Computed values

Crystal	Space group	System	Theory	Volume [Å³/atom]	measured
BiRhSe	P2_13	at p = 1.5 GPa	r2SCAN	21	-
strontium molybdate	I4_1/amd	-	PET-MAD-S 1.6 (machine-learned potential)	17	SrMoO4 (I41/a): volume = 14.64 Å³/atom (298 K, diffraction)
Cr2CN	P-6m2	-	OFR2	8	-
In3B2SbAs4	Imm2	-	r2SCAN	23	-
FePd6Ni2	Fmmm	+2.4% biaxial strain in the (001) plane	PET-OMat-S (machine-learned potential)	14	-
cubic perovskite SrNbO3	Pm-3m	+1.6% biaxial strain in the (111) plane	TM	13	unstrained SrNbO3 (Pnma): volume = 13.07 Å³/atom (diffraction)
MoReNb4	Cmmm	-	PBEsol	17	-
WB4	Immm	-	HISS+SOC	8	WB4 (P63/mmc): volume = 7.42 Å³/atom (diffraction)
Sn5STe4	Imm2	-1.5% biaxial strain parallel to (100)	N12	30	-
Pd5Rh3	I-4m2	-	BEEF-vdW	15	-
SnIn2BaO6	R-3	-	PBEsol	17	-
Ag4Au5Sb	P3m1	at p = 8 GPa	HSE06	19	-